Computed values

Q: What does r2SCAN+rVV10 give for indium(III) selenide (R-3c)?
A: The elastic shear modulus is 19.9 GPa, the E is 54.4 GPa, the Poisson ratio (ν) is 0.37, the ρ_calc is 6.08 g/cm3, the hydrostatic bulk modulus is 68.8 GPa and the AU is 0.39.
In the lab, In2Se3 (beta' (monoclinic, layered), C2/m) shows a bulk modulus of 41.7 GPa (powder, synchrotron XRD in diamond anvil cell). In the lab, In2Se3 (hexagonal) shows a density of 5.8 g/cm³ (298 K).

Task: estimate the r2SCAN+rVV10 result for Hg2SeTe (P-4m2).
Answer: Se 4p electron count per atom (filled states) 4.9 and normalized first moment of the occupied Se 4p projected density of states about EF -2.74 eV

Task: estimate the r²SCAN result for HfGa (Pbcm).
Answer: ħω_p (intraband, unscreened) 2.33 eV, lowest of the three principal unscreened plasma energies 1.21 eV, lowest plasmon energy ħω_pl 16.87 eV, solar absorptance at zero transmittance 45 %, visible light transmittance of a 10 nm film 24 % and hyperbolic window width 0.00 eV

Q: What does r2SCAN+rVV10 give for NbSe4Te (C2/c)?
A: The calculated band gap with SOC is 0.00 eV.